Simulation summary

At the DFT-PBEsol level, a sheet of SbTaC2 shows a mean in-plane Young's modulus of the sheet of 139.7 N/m.

According to DFT-r2SCAN, alpha-ZrSi [#62] (biaxial ε_∥ = -1.5%, (001) plane) has a density of states within about 0.2 eV of the Fermi level of 0.261 states/eV per atom, an energy relative to the unstrained cell of 8.254 meV/atom and a mean in-plane stress, positive in tension of -5.147 GPa.

At the DFT-PBEsol level, 2H-GaAs (+1.2% [0001] uniaxial strain) (remark: without LO-TO splitting) shows a highest zone-center phonon frequency of 263 cm-1. Experiment gives GaAs (P63mc) a highest zone-centre phonon of 267 cm⁻¹ (nanostructure, Raman scattering at room temperature).

According to SevenNet-l3i5+D3(BJ) (machine-learned potential), an isolated sheet of ZrNBr (in-plane ε_xx = ε_yy = -2%) has an energy relative to the unstrained cell of 9.468 meV/atom and a mean in-plane stress, positive in tension of -3.123 N/m.

According to MACE-MPA-0+D3(BJ) (machine-learned potential), La2YScO6 [P3m1] has a formation energy of -3.62 eV/atom.

According to HSE06@PBE, MgCd4ZnS6 [P3m1] (-2.4% biaxial strain in the (10-10) plane) has a calculated band gap of 2.32 eV.

At the MACE-MPA-0 (machine-learned potential) level, Sn2PbBaO6 [#123] shows a formation energy of -1.92 eV/atom.

At the DFT (LDA) level, AlInCu2O4 [#12] (+0.8% [010] uniaxial strain) shows a longest distance from O to its first shell of neighbours of 2.163 Å and a mean transverse strain of -0.172 %.

At the DFT-r2SCAN level, Cd3Se2Te [#156] (P3m1 site ordering, fraction of unlike pairs = 17%) shows a formation energy of -0.67 eV/atom.

According to DFT-PBE, Ni3Co3Sn2 [Pmm2] has a density of states within about 0.2 eV of the Fermi level of 1.377 states/eV per atom, a spin polarisation near the Fermi level of -62.01 % and a largest spin moment on one atom of 1.287 μB.

At the DFT-PBEsol level, WTaC2 [#12] (applied [001]–[010] shear of +4.5%) shows a density of states within about 0.4 eV of the Fermi level of 0.387 states/eV per atom, an energy relative to the unstrained cell of 8.403 meV/atom and a shear stress of 6.080 GPa.

At the WC level, tetragonal InLiO2 shows a calculated band gap of 1.92 eV. In experiments on InLiO2 (I41/amd), the band gap is 4.0 eV (tetragonal, powder, UV-vis diffuse reflectance).

According to DFT-PBEsol, W4MoN5 [Amm2] (+1% uniaxial strain along [010]) has a calculated band gap of 0.00 eV.

At the DFT-PBEsol level, LaYAl2O6 [P-3m1] shows a calculated smallest direct gap of 3.795 eV.

At the DFT (LDA) level, TiVCN [#160] (-1% [0001] uniaxial strain) shows a density of states within about 0.2 eV of the Fermi level of 0.404 states/eV per atom, a mean Fermi velocity of 4.512 10⁵ m/s, an energy relative to the unstrained cell of 1.419 meV/atom and a uniaxial stress, positive in tension of -5.045 GPa.

At the TPSS level, WMoP2I2 [#187] (at 4 GPa) shows a calculated band gap of 0.00 eV.